trigonal Hf<sub>3</sub>S<sub>3</sub>Se<sub>2</sub>Te in P3m1 (+2.25% biaxial strain in the (0001) plane, other dimensions held) was studied in r²SCAN+D3(BJ), where its avg. NN distance r<sub>NN</sub> equals 2.640 Å, its minimum first-shell coordination distance d<sub>min</sub> of Se equals 2.680 Å and its first-shell Se bond distance (max.) equals 2.682 Å. Within GGA-PBEsol, La2W4Si3GeC2 in I4mm is found to have a ΔH<sub>f</sub> of -0.44 eV atom⁻¹. Within r²SCAN, Nb2GaC MAX phase in P63/mmc is found to have a unit-cell edge length a of 3.138 Å, a lattice parameter c of 13.55 Å, a volumetric mass density of 7.690 g/cm^3, an avg. NN distance r<sub>NN</sub> of 2.345 Å, a minimum first-shell coordination distance d<sub>min</sub> of C of 2.186 Å and a first-shell C bond distance (max.) of 2.186 Å. In experiments on it, a = 3.13, c = 13.56 Å (powder) and the density is 7.73 g/cm³ (theoretical density from lattice parameters). hexagonal BiSe<sub>2</sub>Ti in P-6m2 was studied in PET-OMat-S (machine-learned potential), where its Voigt–Reuss–Hill shear modulus equals 23.27 GPa, its E<sub>VRH</sub> equals 61.85 GPa, its elastic constant C<sub>11</sub> equals 89.60 GPa, its elastic constant C<sub>12</sub> equals 45.30 GPa, its elastic constant C<sub>13</sub> equals 25.98 GPa and its elastic constant C<sub>33</sub> equals 183.0 GPa. MnWPt10 in C2/m was studied in vdW-DF-cx (remark: not the ground state), where its spin polarization near the Fermi level equals 6.62 % and its maximum atom-resolved spin moment equals 3.933 μB. cubic NaPd<sub>2</sub> in Fd-3m was studied in r²SCAN, where its resistivity ρ at 300 K equals 9.4 uOhm cm. Within HSE, tetragonal Nb<sub>3</sub>W<sub>2</sub> in I4/mmm is found to have a calculated energy gap of 0.00 eV. Ni3AuSn2 in P6/mmm was studied in SevenNet-l3i5 (machine-learned potential), where its elastic constant C<sub>44</sub> equals 32.53 GPa, its Hill-averaged Poisson ratio equals 0.361, its longitudinal acoustic velocity (polycrystalline average) equals 4.146 km/s, its transverse acoustic velocity v<sub>T</sub> in polycrystalline form equals 1.932 km/s and its Debye characteristic temperature from elastic data equals 250.7 K.